{"compound": "LiAlMo₂O₈", "space_group": "P-1, #2", "system": "vanadium-on-molybdenum substitution (site 1 of 2), on 1 of 8 sublattice sites", "method": "SCAN+rVV10", "remark": "doubtful: it includes the strain energy of another functional's geometry", "energy of substitution [eV]": 0.88}
{"compound": "Co₅NiCu₂", "space_group": "Pmm2, #25", "system": "neutral cobalt on the copper site (Co_Cu) (next to 10 Co and 2 Cu), calculated in a cell of 32 atoms", "method": "hybrid DFT (HSE06)", "remark": "doubtful: the cells may be in different spin or electronic states, so their differences needn't come from the stated change", "DOS near EF (about ±0.4 eV) [states/eV per atom]": 0.303, "spin polarization near the Fermi level [%]": -25.36, "total spin magnetic moment of the cell [Bohr magnetons]": 43.36, "largest local magnetic moment (spin contribution) [Bohr magnetons]": 2.113}
{"compound": "Mg2ZrO4", "space_group": "I41/amd", "system": "Au substituting for Mg, 1 in 8", "method": "DD-r2SCANH", "remark": "doubtful", "calculated width of the largest electronic gap close to EF [eV]": 3.207}
{"compound": "CsRbLi₂Cd₂Te₄", "space_group": "C222, #21", "method": "PBEsol+D3", "bulk elastic modulus [GPa]": 23}
{"compound": "Hf₅TaRu₆", "space_group": "Immm, #71", "system": "neutral hafnium on the ruthenium site (Hf_Ru) (next to 6 Hf, 6 Ru and 2 Ta), calculated in a cell of 24 atoms", "method": "SCAN+rVV10", "DOS near EF (about ±0.4 eV) [states/eV per atom]": 0.422}
{"compound": "LaYRuPd", "space_group": "F-43m", "system": "Co substituting for Ru, 1 in 8", "method": "DFT (PBEsol)", "energy of substitution [eV]": 0.34}
{"compound": "Cd3ZnS3Te", "space_group": "R3m", "method": "Stillinger-Weber (force field)", "VRH shear modulus G [GPa]": 34.01, "aggregate Young's modulus Y (VRH) [GPa]": 86.16, "single-crystal elastic constant C11 [GPa]": 109.6, "single-crystal elastic constant C12 [GPa]": 41.26, "single-crystal elastic constant C13 [GPa]": 34.80, "single-crystal elastic constant C33 [GPa]": 113.2}
{"compound": "MgHg₃Zn₂Te₆", "space_group": "P3m1, #156", "method": "DFT (r2SCAN)", "a [Å]": 4.524, "c [Å]": 22.24}
{"compound": "MnAlSi", "space_group": "I4mm", "system": "(110) surface, 8.5 Å film", "method": "optPBE-vdW", "largest local magnetic moment (spin contribution) [Bohr magnetons]": 1.960}
{"compound": "RbCdInI₆", "space_group": "P312, #149", "method": "DFT (PBEsol)", "volume per atom [Å3/atom]": 44.6}
{"compound": "Fe₂Ni₃Pt₄", "space_group": "Fmm2, #42", "method": "PET-OMat-S (machine-learned potential)", "VRH shear modulus G [GPa]": 82.16, "aggregate Young's modulus Y (VRH) [GPa]": 210.0, "Γ-point frequency of the computational cell's topmost phonon branch [1/cm]": 256.6, "E_mix (ref. Fe₅Pt₄ and Ni₅Pt₄, both I4/mmm) [meV/atom]": -61.88, "Poisson's ratio (Voigt–Reuss–Hill average)": 0.278, "longitudinal acoustic velocity (polycrystalline average) [km/s]": 4.254}
{"compound": "(100)-oriented Ta₂W₃Si₁₀ surface", "space_group": "C2/m, #12", "system": "12.5-Å-thick slab", "method": "DFT (r2SCAN)", "DOS near EF (about ±0.2 eV) [states/eV per atom]": 0.354}
{"compound": "FeCo₇", "space_group": "Fm-3m, #225", "system": "aluminum-on-iron substitution (Al_Fe), on 1 of 4 sublattice sites", "method": "MACE-MPA-0 (machine-learned potential)", "energy of substitution [eV]": -0.84}
{"compound": "(100)-oriented K₂CdGeO₄ surface", "space_group": "I-4, #82", "system": "5.9-Å-thick slab", "method": "DFT (PBEsol)", "conduction band minimum below the vacuum level [eV]": 2.12}
{"compound": "BaCu₃O₄", "space_group": "Cmmm, #65", "method": "DFT (r2SCAN)", "a [Å]": 5.508, "lattice constant b [Å]": 10.97, "c [Å]": 3.954, "measured": "a = 5.5, b = 10.98 Å (X-ray diffraction, on the paper's own axes)"}
{"compound": "Pd2AgSn4", "space_group": "R-3m", "method": "DFT (PBEsol)", "DOS near EF (about ±0.4 eV) [states/eV per atom]": 0.379}